First-principles data

Al4 In1 P2 Sb3 (#44)
functional: MACE-MPA-0 (machine-learned potential)
volume: 26.7 Å³/atom

rock-salt YSe, +0.8% [001] uniaxial strain
functional: SevenNet-l3i5 (machine-learned potential)
volume: 24.3 Å³/atom
expt.: unstrained YSe (Fm-3m): volume 23.19 Å³/atom (diffraction)

C24 F16 N2 (#14)
functional: rVV10
volume: 11.7 Å³/atom

Co5 Mo1 Pt1 Ta1 (#38)
functional: EAM (force field)
remark: doubtful: it relaxed to a cell whose proportions differ from the given one's by over 8%
volume: 12.7 Å³/atom

phenanthrene (C14H10)
functional: HSE06+D3(BJ)
volume: 9.5 Å³/atom
expt.: volume 10.09 Å³/atom (diffraction)

LiNbO3-type ZnGeO3 (#161), pressure: 4.5 GPa
functional: r²SCAN
volume: 9.3 Å³/atom

CoFe2Ni9 (P4/mmm)
functional: PBEsol
volume: 10.5 Å³/atom

Sc3Zn2Si4 (C2/m)
functional: PBEsol
volume: 16.3 Å³/atom